Calculations on Li$_{2}$TlGaSe$_{4}$ (I$\bar{4}$2m) (shear strain of +4.5% between the [001] and [110] directions) with vdW-DF2 yield a calculated band gap E$_{g}$ of 0.67 eV. Calculations on La$_{2}$Pt$_{2}$In (P4/mbm) with SevenNet-0 (machine-learned potential) yield a G$_{H}$ of 12.28 GPa, a polycrystalline Young's modulus (Hill) of 35.07 GPa, a C11 of 85.74 GPa, a C12 of 81.21 GPa, a C13 of 72.79 GPa and a C33 of 110.2 GPa. Calculations on Cd2Zn5Te7 (R3m) with bond-order (force field) yield a lowest zone-center optical phonon frequency (negative if imaginary) of 23.59 1/cm. Calculations on CoPd$_{5}$ (R32) (under 6 GPa) with BLYP yield a calculated band gap E$_{g}$ of 0.00 eV. Calculations on MgBeGe$_{2}$P$_{4}$ (I$\bar{4}$) with DFT (LDA) yield a calculated band gap E$_{g}$ of 1.08 eV. Calculations on Hg$_{2}$NBr (P6$_{3}$/mmc) with hybrid DFT (HSE06) yield a formation enthalpy of 0.13 eV/atom. In the lab, Hg2NBr (phase not stated) shows a formation enthalpy of 15 kcal/mol. Calculations on Cd$_{2}$Zn$_{4}$S$_{5}$Te (P3) (under biaxial strain of -4.5% in the (0001) plane, other dimensions fixed) with DFT (r2SCAN) yield a calculated lowest direct bandgap of 2.255 eV. With DFT-PBEsol, we obtain for Ta$_{2}$FeCo$_{2}$ (Immm) an electronic DOS in a window of about ±0.2 eV centered on the Fermi energy of 0.968 states/eV per atom, a degree of spin polarisation around E$_{F}$ of -1.63 % and a max. atomic spin moment m$_{s}$ of 1.655 Bohr magnetons. With PET-OMat-S (machine-learned potential), we obtain for La2NdAg (I4/mmm) a formation enthalpy of -0.13 eV/atom. Calculations on Al$_{4}$NP$_{2}$As (P3m1) with DFT (r2SCAN) (remark: doubtful: the gap is so narrow that the bands may be inverted) yield an average electron effective mass of 0.19 m₀. Calculations on C$_{14}$H$_{10}$As$_{4}$ (P$\bar{1}$) with HSE06+D3(BJ) yield a calculated band gap E$_{g}$ of 1.65 eV. With SevenNet-l3i5 (machine-learned potential), we obtain for Mn$_{2}$NiAl$_{2}$B$_{2}$ (Cmmm) an atomic volume of 9.9 Å3/atom. With MACE-MPA-0 (machine-learned potential), we obtain for Zr$_{4}$InBi (Cmmm) (+2% equibiaxial strain in (100)) an elastic strain energy of 9.870 meV/atom and an avg. in-plane stress (+ = tension) of 3.295 GPa. With BEEF-vdW, we obtain for BaSrHf2O6 (No. 160) (at the lattice parameters of BaSrTi2O6) (remark: doubtful) a direction-averaged hole mass m$_{h}$ (harmonic mean) of 1.219 m₀. With OFR2, we obtain for BaTiSn$_{2}$O$_{6}$ (P4mm) (remark: doubtful: it relaxed to a cell whose proportions differ from the given one's by over 8%) a formation enthalpy of -2.31 eV/atom. Calculations on Hg$_{3}$ZnS$_{2}$Se$_{2}$ (P3m1) (uniaxial strain ε = +1% along [1$\bar{1}$00]) with DFT (r2SCAN) yield an elastic strain energy of 0.277 meV/atom and a uniaxial stress (tension positive) of 0.389 GPa. With DFT (r2SCAN), we obtain for InGa$_{4}$P$_{2}$As$_{3}$ (Imm2) (-4.5% equibiaxial strain in (001)) a calculated band gap E$_{g}$ of 1.13 eV. Calculations on cubic BaTiO$_{3}$ (Pm$\bar{3}$m) with RPA@r2SCAN yield a formation enthalpy of -3.36 eV/atom. Experimentally, BaTiO3 (P4mm) has a formation enthalpy of -1660 kJ/mol (298 K, Barin's thermochemical tables). Calculations on W$_{7}$Ge (I4/mmm) with PET-OMat-S (machine-learned potential) yield a lowest zone-center optical phonon frequency (negative if imaginary) of 90.89 1/cm. With DFT (r2SCAN), we obtain for MgCuSb (P6$_{3}$/mmc) a crystal density of 5.691 g/cm3, a ⟨d$_{NN}$⟩ of 2.714 Å, a lattice parameter along the a axis of 4.341 Å, a c-axis lattice parameter of 7.495 Å and an average distance from the Mg site to its 12 nearest neighbors of 3.129 Å. Calculations on YAuOS (Cmme) (+1% equibiaxial strain in (001)) with DFT (r2SCAN) yield an atomic volume of 17.8 Å3/atom. With DFT-PBEsol, we obtain for Ca$_{2}$Co$_{2}$SiN (Immm) (-1.5% equibiaxial strain in (010)) an electronic DOS in a window of about ±0.2 eV centered on the Fermi energy of 0.505 states/eV per atom, an elastic strain energy of 4.318 meV/atom and an avg. in-plane stress (+ = tension) of -2.879 GPa. With r2SCAN+D3(BJ), we obtain for C$_{2}$H$_{2}$BClF$_{3}$N (P$\bar{1}$) (under 0.5 GPa) a lowest zone-center optical phonon frequency (negative if imaginary) of 45.18 1/cm. With DFT-PBEsol, we obtain for Mg$_{4}$La$_{2}$PtAg (Amm2) a formation enthalpy of -0.45 eV/atom. Calculations on Hg$_{6}$S$_{4}$SeTe (Cm) with Stillinger-Weber (force field) yield a bulk modulus B$_{0}$ of 60 GPa. Calculations on Sc$_{2}$Ni$_{2}$Zn (Immm) (-2.25% equibiaxial strain in (010)) with EV93 yield an electronic DOS in a window of about ±0.2 eV centered on the Fermi energy of 0.658 states/eV per atom. Calculations on Zr$_{2}$VNi$_{3}$ (R$\bar{3}$m) with WC yield an electronic DOS in a window of about ±0.2 eV centered on the Fermi energy of 1.322 states/eV per atom. With DFT (LDA), we obtain for CaCdPH (P6$_{3}$mc) a direction-averaged hole mass m$_{h}$ (harmonic mean) of 0.563 m₀. With HSE12s, we obtain for Sc$_{3}$Pd$_{2}$Hg (P4/mmm) a calculated band gap E$_{g}$ of 0.00 eV. Calculations on CoRhNi$_{10}$ (I4/mmm) with DFT (r2SCAN) yield an electronic DOS in a window of about ±0.4 eV centered on the Fermi energy of 1.067 states/eV per atom, a degree of spin polarisation around E$_{F}$ of -74.14 % and a max. atomic spin moment m$_{s}$ of 2.117 Bohr magnetons. With vdW-DF-cx, we obtain for CdCN$_{2}$ (R$\bar{3}$m) (-0.8% equibiaxial strain in (0001)) an atomic volume of 13.1 Å3/atom. Experiment gives unstrained CdCN2 (R-3m) a volume of 13.10 Å³/atom (diffraction). With DFT (r2SCAN), we obtain for Nb3TiSi2Sn2 (P-3m1) (P-3m1 order with 20% unlike pairs) an atomic volume of 19.0 Å3/atom.